Simulation summary

When Na3AsSe3 (#198) ((001) in-plane biaxial strain of -1.2%) is calculated with PET-MAD-S 1.6 (machine-learned potential), the mean atomic volume is 24.8 Å³ per atom.

We ran PBE on rock-salt HfN (Fm-3m) and found that its mean atomic volume is 11.7 Å³ per atom. As measured, it has a volume of 11.53 Å³/atom (diffraction).

We ran rVV10 on TiMo2TaTe8 (Pmm2) and found that its mean atomic volume is 27.3 Å³ per atom.

When wurtzite ZnTe (P63mc) is calculated with PET-OMat-S (machine-learned potential), the mean atomic volume is 29.6 Å³ per atom. In the lab, it shows a volume of 27.59 Å³/atom (diffraction).